MACE-MPA-0 (machine-learned potential) run on Cr2Hf4BN in P-3m1 (remark: without LO-TO splitting) finished: top zone-centre optical mode = 391 1/cm
PET-OMat-S (machine-learned potential) run on AlPtY in P-62m (remark: without LO-TO splitting) finished: top zone-centre optical mode = 287 1/cm
EAM (force field) run on MgAg2 in Immm, -2.25% uniaxial strain along [001] (remark: doubtful: it relaxed to a cell whose proportions differ from the given one's by over 8%; without LO-TO splitting) finished: top zone-centre optical mode = 274 1/cm
MACE-MPA-0 (machine-learned potential) run on NiPd2CoFe4 in R3m (remark: without LO-TO splitting) finished: top zone-centre optical mode = 227 1/cm
GGA-PBE run on marcasite-type RuSb2, -0.75% biaxial strain in the (100) plane (remark: without LO-TO splitting) finished: top zone-centre optical mode = 237 1/cm
PET-OMat-S (machine-learned potential) run on PdPtCo2 in Cmmm (remark: without LO-TO splitting) finished: top zone-centre optical mode = 241 1/cm
PET-OMAD-S (machine-learned potential) run on Al2Ga in P-3m1 (remark: without LO-TO splitting) finished: top zone-centre optical mode = 277 1/cm
Stillinger-Weber (force field) run on Cd4Te3Se in P-43m, +3% biaxial strain in the (111) plane, other dimensions held (remark: without LO-TO splitting) finished: top zone-centre optical mode = 217 1/cm
rigid-ion Morse (force field) run on rutile SnO2 in P42/mnm (remark: without LO-TO splitting) finished: top zone-centre optical mode = 857 1/cm; vs experiment: highest zone-centre phonon = 781 cm⁻¹ (Raman)
GFN1-xTB (tight binding) run on SbB3N4 in Pmm2 (remark: without LO-TO splitting) finished: top zone-centre optical mode = 1606 1/cm
PET-OMat-S (machine-learned potential) run on TiWN in Cmmm (remark: without LO-TO splitting) finished: top zone-centre optical mode = 711 1/cm
SevenNet-0 (machine-learned potential) run on TiHfSr2O6 in I4/m (remark: without LO-TO splitting) finished: top zone-centre optical mode = 793 1/cm
RPBE run on SbAlPAs in P3m1 (remark: doubtful: it relaxed to a cell whose proportions differ from the given one's by over 8%; without LO-TO splitting) finished: top zone-centre optical mode = 471 1/cm
PET-OMAD-S+D3(BJ) (machine-learned potential) run on wurtzite InP in P6_3mc (remark: without LO-TO splitting) finished: top zone-centre optical mode = 337 1/cm; vs experiment: InP (zinc blende, F-43m): highest zone-centre phonon = 302 cm⁻¹ (confocal micro-Raman)
MACE-MPA-0 (machine-learned potential) run on Os2LiNa2O6 in R-3 (remark: doubtful: it relaxed to a cell whose proportions differ from the given one's by over 8%; without LO-TO splitting) finished: top zone-centre optical mode = 535 1/cm
GGA-PBEsol run on Bi2SbTe3 in P-3m1 (remark: without LO-TO splitting) finished: top zone-centre optical mode = 110 1/cm
r²SCAN run on orthorhombic RuB2, -1% uniaxial strain along [001] (remark: without LO-TO splitting) finished: top zone-centre optical mode = 819 1/cm
PET-MAD-S 1.6 (machine-learned potential) run on NbC in P-6m2, on the lattice of NbN (remark: without LO-TO splitting) finished: top zone-centre optical mode = 499 1/cm; vs experiment: unstrained NbC (Fm-3m): zone-centre TO phonon = 17 THz (zone-centre optical mode, TO and LO not distinguished)
GFN1-xTB (tight binding) run on ReW7 in C2/m (remark: without LO-TO splitting) finished: top zone-centre optical mode = 228 1/cm
PBE+D3(BJ) run on NiAs-type AlAs in P6_3/mmc (remark: without LO-TO splitting) finished: top zone-centre optical mode = 395 1/cm; vs experiment: AlAs (zinc blende, F-43m): highest zone-centre phonon = 363 cm⁻¹ (Raman)
rigid-ion Morse (force field) run on TiSnO4 in Cmmm, on the lattice of GeSnO4 (remark: without LO-TO splitting) finished: top zone-centre optical mode = 939 1/cm
GGA-PBEsol run on PbSi5Ge6 in C2 (remark: without LO-TO splitting) finished: top zone-centre optical mode = 400 1/cm
MACE-MPA-0 (machine-learned potential) run on Hf2InCsO6 in P4/mmm (remark: without LO-TO splitting) finished: top zone-centre optical mode = 719 1/cm
MACE-MPA-0+D3(BJ) (machine-learned potential) run on TaNb3P4 in Pmm2 (remark: without LO-TO splitting) finished: top zone-centre optical mode = 330 1/cm
GGA-PBE run on NiCoTe2 in P-3m1, +2% uniaxial strain along [0001] (remark: without LO-TO splitting) finished: top zone-centre optical mode = 185 1/cm
GGA-PBE run on W3MoSe12 in P4/mmm (remark: without LO-TO splitting) finished: top zone-centre optical mode = 275 1/cm
PBE+D3(BJ) run on Ga2TeSe in P-6m2, +2.4% biaxial strain in the (0001) plane (remark: without LO-TO splitting) finished: top zone-centre optical mode = 284 1/cm
bond-order (force field) run on ZnCd2Te3 in Imm2, +1.5% uniaxial strain along [001], other dimensions held (remark: without LO-TO splitting) finished: top zone-centre optical mode = 228 1/cm
PET-OMat-S (machine-learned potential) run on AlFeLa2O6 in P4/mmm (remark: without LO-TO splitting) finished: top zone-centre optical mode = 680 1/cm
MACE-MPA-0 (machine-learned potential) run on Ga2V in P6_422 (remark: without LO-TO splitting) finished: top zone-centre optical mode = 228 1/cm
Tersoff (force field) run on wurtzite SiGe in P6_3mc, -1.2% uniaxial strain along [11-20] (remark: without LO-TO splitting) finished: top zone-centre optical mode = 455 1/cm; vs experiment: Si0.5Ge0.5 (diamond-type random alloy, Fd-3m): highest zone-centre phonon = 490 cm⁻¹ (film, 300 K, Raman scattering)
GGA-PBE run on wurtzite ZnO in P63mc, +1% uniaxial strain along [11-20] (remark: without LO-TO splitting) finished: top zone-centre optical mode = 509 1/cm; vs experiment: ZnO (P63mc): highest zone-centre phonon = 552 cm⁻¹ (the silent B1 mode, at 10 K, by inelastic neutron scattering, on a single crystal)